Computed values

compound, space group, system, functional, remark, result, expt.
Al3As2Sb, I-4m2, -3% biaxial strain in the (001) plane, DD-r²SCANH, -, computed minimum direct band gap 2.077 eV, -
NbW3CN3, P3m1, -, HSE06, -, computed E_gap 0.00 eV, -
RhSbSe, P213, -, HSE06, -, computed E_gap 1.21 eV, -
zinc-blende SiGe, F-43m, P = 1.5 GPa, r2SCAN, -, K0 92 GPa, -
Pt3Ga, Pm-3m, same cell size and shape as Pt3Sn, r2SCAN, doubtful, lowest optical phonon frequency at Γ (imaginary shown as negative) 56.64 cm⁻¹, -
Ag2Pd3Zn, P4/mmm, -, r²SCAN+rVV10, -, volume per atom 15.1 Å³ per atom, -
ScInAlN3, P3m1, +1% biaxial strain in the (0001) plane, QSGW, -, computed E_gap 3.45 eV, -
BaLaNi2P2, P-3m1, -, SevenNet-l3i5 (machine-learned potential), -, elastic stiffness constant C44 35.56 GPa; polycrystalline Poisson's ratio ν (Hill average) 0.336; longitudinal wave velocity of the polycrystalline aggregate 4.847 km/s; transverse wave speed cT in a polycrystalline solid 2.411 km/s; elastic-constant Debye temperature TD 292.9 K, -
BaCdOSe, P63mc, -, HSE06, -, computed E_gap 2.62 eV, -
GaAlBP3, P3m1, +1.5% biaxial strain in the (0001) plane, GW (G0W0 from HSE06), -, computed minimum direct band gap 2.094 eV, -
Pt2IrAg, Pmmm, -, PBEsol, -, K0 251 GPa, -
CaIn2SnO6, R3, "biaxial ε∥ = -0.75%, (10-10) plane", LDA, -, strain energy Es 0.999 meV/atom; mean in-plane normal stress in the tension-positive convention -1.670 GPa, -
c-Zr3N4, -, -, GW (G0W0 from r²SCAN), -, computed minimum direct band gap 1.163 eV, "band gap = 1.6 eV (cubic Th3P4 type, direct; spectroscopy combined with theory, soft X-ray spectroscopy)"
HgZn3S2Se2, P3m1, -, r2SCAN, doubtful, "orientation-averaged phonon thermal conductivity at 300 K 2.558 W m-1 K-1; κL,c(300 K) 1.310 W m-1 K-1; Tr(κL)/3 at 300 K with zero isotopic mass variance 2.624 W m-1 K-1", -
TaNb2W2V, Cmmm, -, HSE06, -, computed E_gap 0.00 eV, -
CdZnSi2Sb4, I-4, -, PBEsol, -, volume per atom 28.4 Å³ per atom, -
SbOF, P21, -, DD-RSH-CAM, -, computed E_gap 5.23 eV, -
1T-PtS2, P-3m1, +1.5% biaxial strain in the (10-10) plane, SevenNet-l3i5+D3(BJ) (machine-learned potential), -, lowest optical phonon frequency at Γ (imaginary shown as negative) 235.2 cm⁻¹, -
CaLaRh2, P4/mmm, -, PET-OMat-S (machine-learned potential), -, polycrystalline shear modulus in the Voigt-Reuss-Hill approximation 19.93 GPa; VRH Young's modulus 54.67 GPa; elastic stiffness constant C11 109.5 GPa; elastic stiffness constant C12 70.75 GPa; elastic stiffness constant C13 45.70 GPa; elastic stiffness constant C33 101.8 GPa, -
VGa, Cmcm, "biaxial ε∥ = -0.75%, (001) plane", r²SCAN+SOC, -, volume per atom 13.8 Å³ per atom, -
2H-WS2, -, "biaxial ε∥ = +1%, (0001) plane", rev-vdW-DF2, without LO-TO splitting, highest-frequency Γ mode without LO–TO splitting 426 cm⁻¹, "unstrained WS2 (P63/mmc): highest zone-centre phonon = 438.3 cm⁻¹ (powder, 300 K, infrared reflectance)"
CMo2, P-3m1, "biaxial ε∥ = +0.75%, (10-10) plane", WC, -, density of states within about 0.2 eV of the Fermi energy 0.488 states/eV per atom; average Fermi velocity 6.230 10⁵ m/s; strain energy Es 2.496 meV/atom; mean in-plane normal stress in the tension-positive convention 4.238 GPa, -
LiBa4CuC2O10, I-42m, +1.5% axial strain along [100] at fixed cross-section, M06-2X, -, computed minimum direct band gap 6.518 eV, -
BaPtBiO6, P312, -1% uniaxial strain parallel to [11-20], PBEsol, -, lowest optical phonon frequency at Γ (imaginary shown as negative) 88.48 cm⁻¹, -
Ba2SrCaTa2O9, P-3m1, -, MACE-MPA-0+D3(BJ) (machine-learned potential), doubtful: the cell and its end members may not have kept one structure, "energy of mixing ΔE_mix (reference states: Ba3CaTa2O9 and Sr3CaTa2O9, both in space group P-3m1) -4.429 meV/atom", -
Cd4S3Se, Cm, -, r2SCAN, -, average high-frequency dielectric constant 5.646; direction-averaged n(0) 2.376, "CdSe0.25S0.75 (alloy, P63mc): refractive index = 2.32 (film, transmission)"
BaHfN2O8, C2/m, -, SevenNet-0+D3(BJ) (machine-learned potential), -, lowest optical phonon frequency at Γ (imaginary shown as negative) -36.82 cm⁻¹, -
ZrV3Ru4, P4/mmm, -, AM05, -, total magnetic moment per atom 0.24 μB/atom, -
Pd2PtSn, P4/mmm, "biaxial ε∥ = -1.5%, (001) plane", PBEsol, -, volume per atom 15.6 Å³ per atom, -
K2TiCl2I4, C2/m, on the lattice of K2HfCl2I4, r²SCAN+D3(BJ)-ATM, without LO-TO splitting, highest-frequency Γ mode without LO–TO splitting 360 cm⁻¹, -
ZnPb3S3Se, R3m, -, PBEsol, -, volume per atom 23.6 Å³ per atom, -
Sc3Ru2Ga, P4/mmm, -, optB88-vdW, -, volume per atom 17.2 Å³ per atom, -